Calculated properties

Q: What does r2SCAN+rVV10 shifted to the HSE06 gap give for KSb5S8 (Pc, no. 7)?
A: The refractive index at long wavelengths is 2.97, the electronic permittivity is 8.83, the refractive index at 589 nm is 3.49, the birefringence at long wavelengths is 0.381, the birefringence at 589 nm is 0.637 and the onset of direct absorption at 1 per μm is 2.25 eV.

Task: estimate the r2SCAN+U shifted to the HSE06 gap result for TbCr3(BO3)4 (R32).
Answer: refractive index at long wavelengths 1.88, electronic permittivity 3.55, refractive index at 589 nm 1.91, birefringence at long wavelengths 0.074, birefringence at 589 nm 0.079 and Abbe number 42

Task: estimate the r2SCAN+rVV10 shifted to the HSE06 gap result for CaY2Te2Se2 (P2/m, no. 10).
Answer: refractive index at long wavelengths 2.58, electronic permittivity 6.66, refractive index at 589 nm 2.89, birefringence at long wavelengths 0.086, birefringence at 589 nm 0.163 and onset of direct absorption at 1 per μm 2.08 eV

Q: What does r2SCAN shifted to the HSE06 gap with spin–orbit coupling give for Be5Te3Se2 (I-4m2)?
A: The refractive index at long wavelengths is 2.53, the electronic permittivity is 6.39, the refractive index at 589 nm is 2.65, the birefringence at long wavelengths is 0.011, the birefringence at 589 nm is 0.015 and the onset of direct absorption at 1 per μm is 3.77 eV.

Task: estimate the r2SCAN shifted to the HSE06 gap result for NaAcOCl2 (P4/nmm).
Answer: refractive index at long wavelengths 1.76, electronic permittivity 3.11, refractive index at 589 nm 1.79, birefringence at long wavelengths 0.024, birefringence at 589 nm 0.025 and Abbe number 49

Q: What does r2SCAN+rVV10 shifted to the HSE06 gap give for LaNI (C2/m, no. 12)?
A: The refractive index at long wavelengths is 2.52, the electronic permittivity is 6.33, the refractive index at 589 nm is 2.75, the birefringence at long wavelengths is 0.224, the birefringence at 589 nm is 0.378 and the onset of direct absorption at 1 per μm is 1.76 eV.

Task: estimate the r2SCAN shifted to the HSE06 gap result for RbNaZn2P2 (P-3m1).
Answer: refractive index at long wavelengths 2.68, electronic permittivity 7.20, refractive index at 589 nm 3.08, birefringence at long wavelengths 0.542, birefringence at 589 nm 0.768 and onset of direct absorption at 1 per μm 1.68 eV

Task: estimate the r2SCAN+rVV10 shifted to the HSE06 gap result for SnHPO4 (P21/c).
Answer: refractive index at long wavelengths 1.84, electronic permittivity 3.39, refractive index at 589 nm 1.88, birefringence at long wavelengths 0.039, birefringence at 589 nm 0.042 and Abbe number 32

Task: estimate the r2SCAN shifted to the HSE06 gap result for La3FeWO6S3 (P6_3/m, no. 176).
Answer: refractive index at long wavelengths 2.60, electronic permittivity 6.75, refractive index at 589 nm 3.65, birefringence at long wavelengths 0.329, birefringence at 589 nm 2.115 and onset of direct absorption at 1 per μm 2.08 eV

Task: estimate the r2SCAN shifted to the HSE06 gap result for Sc2Zr5O13 (R3, no. 146).
Answer: refractive index at long wavelengths 2.11, electronic permittivity 4.47, refractive index at 589 nm 2.15, birefringence at long wavelengths 0.005, birefringence at 589 nm 0.005 and Abbe number 39

Q: What does r2SCAN shifted to the HSE06 gap give for CsRbCuF6 (C2)?
A: The refractive index at long wavelengths is 1.59, the electronic permittivity is 2.52, the refractive index at 589 nm is 1.68, the birefringence at long wavelengths is 0.019, the birefringence at 589 nm is 0.286 and the onset of direct absorption at 1 per μm is 2.02 eV.

Q: What does r2SCAN shifted to the HSE06 gap give for Li4Ge5O12 (P-1, no. 2)?
A: The refractive index at long wavelengths is 1.78, the electronic permittivity is 3.16, the refractive index at 589 nm is 1.80, the birefringence at long wavelengths is 0.044, the birefringence at 589 nm is 0.046 and the Abbe number is 55.

Task: estimate the r2SCAN+rVV10 shifted to the HSE06 gap result for BaSe (R3m).
Answer: refractive index at long wavelengths 2.20, electronic permittivity 4.83, refractive index at 589 nm 2.32, birefringence at long wavelengths 0.067, birefringence at 589 nm 0.091 and Abbe number 12
In experiments on BaSe (B1, Fm-3m), the refractive index is 2.268 (at 589 nm). In experiments on BaSe (rock-salt, Fm-3m), the electronic permittivity is 4.97.

Q: What does r2SCAN shifted to the HSE06 gap give for NaSr2AlP3 (C2/m)?
A: The refractive index at long wavelengths is 2.67, the electronic permittivity is 7.14, the refractive index at 589 nm is 3.00, the birefringence at long wavelengths is 0.144, the birefringence at 589 nm is 0.236 and the onset of direct absorption at 1 per μm is 2.03 eV.

Q: What does r2SCAN+U+rVV10 shifted to the HSE06 gap give for VI2Br (Amm2, no. 38)?
A: The refractive index at long wavelengths is 2.29, the electronic permittivity is 5.27, the refractive index at 589 nm is 2.59, the birefringence at long wavelengths is 0.118, the birefringence at 589 nm is 1.160 and the onset of direct absorption at 1 per μm is 1.83 eV.

Q: What does r2SCAN+rVV10 shifted to the HSE06 gap give for Cs2AsS5 (P-1, no. 2)?
A: The refractive index at long wavelengths is 2.09, the electronic permittivity is 4.36, the refractive index at 589 nm is 2.20, the birefringence at long wavelengths is 0.191, the birefringence at 589 nm is 0.226 and the Abbe number is 11.

Q: What does r2SCAN+U+rVV10 shifted to the HSE06 gap give for Rb2CrBr2Cl2 (Cmce, no. 64)?
A: The refractive index at long wavelengths is 1.80, the electronic permittivity is 3.23, the refractive index at 589 nm is 1.91, the birefringence at long wavelengths is 0.110, the birefringence at 589 nm is 0.235 and the Abbe number is 5.0.

Task: estimate the r2SCAN+rVV10 shifted to the HSE06 gap result for K3PrTb2Te6 (C2/m, no. 12).
Answer: refractive index at long wavelengths 2.50, electronic permittivity 6.27, refractive index at 589 nm 2.82, birefringence at long wavelengths 0.182, birefringence at 589 nm 0.336 and onset of direct absorption at 1 per μm 2.74 eV

Task: estimate the r2SCAN shifted to the HSE06 gap result for SrCaGa4O8 (Imm2, no. 44).
Answer: refractive index at long wavelengths 1.76, electronic permittivity 3.11, refractive index at 589 nm 1.79, birefringence at long wavelengths 0.040, birefringence at 589 nm 0.043 and Abbe number 41

Task: estimate the r2SCAN+U shifted to the HSE06 gap result for Ca3Y9Al18CrSiO48 (P1, no. 1).
Answer: refractive index at long wavelengths 1.88, electronic permittivity 3.55, refractive index at 589 nm 2.03, birefringence at long wavelengths 0.020, birefringence at 589 nm 0.187 and onset of direct absorption at 1 per μm 1.89 eV

Q: What does r2SCAN shifted to the HSE06 gap with spin–orbit coupling give for AgBiOTe (P4/nmm, no. 129)?
A: The refractive index at long wavelengths is 4.05, the electronic permittivity is 16.4, the refractive index at 589 nm is 4.09, the birefringence at long wavelengths is 0.309, the birefringence at 589 nm is 0.909 and the onset of direct absorption at 1 per μm is 0.65 eV.

Task: estimate the r2SCAN+rVV10 shifted to the HSE06 gap result for SnSe (I4mm, no. 107).
Answer: refractive index at long wavelengths 6.94, electronic permittivity 48.2, refractive index at 589 nm 5.22, birefringence at long wavelengths 0.379, birefringence at 589 nm 0.050 and onset of direct absorption at 1 per μm 0.29 eV
Experimentally, SnSe (Pnma) has a refractive index of 3.8 (at 589 nm) and an electronic permittivity of 16 (single crystal, along c, 295 K, far-infrared reflectance).

Q: What does r2SCAN+U+rVV10 shifted to the HSE06 gap give for Ni(NH3)2C2O4 (C2/c, no. 15)?
A: The refractive index at long wavelengths is 1.57, the electronic permittivity is 2.46, the refractive index at 589 nm is 1.59, the birefringence at long wavelengths is 0.120, the birefringence at 589 nm is 0.130 and the Abbe number is 44.

Q: What does r2SCAN shifted to the HSE06 gap give for RbP3O8 (P-3, no. 147)?
A: The refractive index at long wavelengths is 1.59, the electronic permittivity is 2.52, the refractive index at 589 nm is 1.60, the birefringence at long wavelengths is 0.021, the birefringence at 589 nm is 0.023 and the Abbe number is 86.